Simulation summary

crystal & space group & system & method & remark & result & experiment \\
\hline
TiHf$_2$NbC$_4$ & C2/m & +0.8% biaxial strain in the (100) plane & r²SCAN & - & density of states within about 0.2 eV of the Fermi energy 0.214 states/eV per atom; strain energy per atom 2.722 meV/atom; average in-plane normal stress (+ tensile, − compressive) 4.623 GPa & - \\
GaAl$_2$PAs$_2$ & I$\bar{4}$m2 & +1% biaxial strain in the (001) plane & r²SCAN & - & min. optical phonon freq. at Γ (imag. as negative) 100.5 cm-1 & - \\
ordered Ga$_{0.5}$Al$_{0.5}$Sb & Cm & -2% biaxial strain in the (001) plane & PBE & - & density of states within about 0.2 eV of the Fermi energy 0.405 states/eV per atom; strain energy per atom 6.837 meV/atom; average in-plane normal stress (+ tensile, − compressive) -2.304 GPa & - \\
TlCu$_2$TaS$_4$ & Ama2 & -1.2% biaxial strain in the (001) plane & PBEsol & - & V/N 21.9 Å³/atom & unstrained TlCu2TaS4 (Ama2): volume 23.07 Å³/atom (diffraction) \\
Cd$_3$Zn$_3$S$_5$Se & P3m1 & +2% uniaxial strain along [11-20] & PET-OMat-S (machine-learned potential) & - & V/N 23.9 Å³/atom & - \\
ZrPtS$_2$Se$_2$ & P2/m & - & PBE+D3(BJ) & - & density 6.606 g/cc; average nearest-neighbor distance 2.497 angstrom; cell parameter a 5.886 angstrom; unit-cell edge length b 3.685 angstrom; unit-cell edge length c 5.927 angstrom; β (conventional cell) 96.32 ° & - \\
BaB$_6$ & Pm$\bar{3}$m & - & MACE-MPA-0 (machine-learned potential) & - & arithmetic mean of the Voigt and Reuss shear moduli 122.2 GPa; Hill-averaged Young's modulus 294.8 GPa; elastic constant C$_{11}$ 368.9 GPa; elastic constant C$_{12}$ 66.72 GPa; elastic constant C$_{44}$ 106.0 GPa; VRH Poisson's ratio 0.206 & Young's modulus 385.4 GPa (293 K) \\
Tl2CO3 & C2/m & +3% biaxial strain in the (010) plane & r²SCAN & - & calculated energy gap 2.83 eV & - \\
VOCl & Pmmn & +1.5% biaxial strain in the (001) plane & r2SCAN+rVV10 & - & largest local spin magnetic moment μ$_{spin}$ 1.535 Bohr magnetons; strain energy per atom 4.451 meV/atom; average in-plane normal stress (+ tensile, − compressive) 2.891 GPa & unstrained VOCl (orthorhombic, Pmmn): ordered moment 1.48 μB (for V, 4 K) \\
Ga5P2As2Sb & I-4m2 & - & PBE & - & heat of formation -0.32 eV atom⁻¹ & - \\
BaSrHfTiO$_6$ & F$\bar{4}$3m & - & PBE & doubtful & hole effective mass (harmonic mean over directions) 1.252 m₀ & - \\
ordered CdS$_{0.5}$Se$_{0.5}$ & P4/mmm & at 4 GPa & PBE+D3 & - & density of states within about 0.2 eV of the Fermi energy 0.097 states/eV per atom & - \\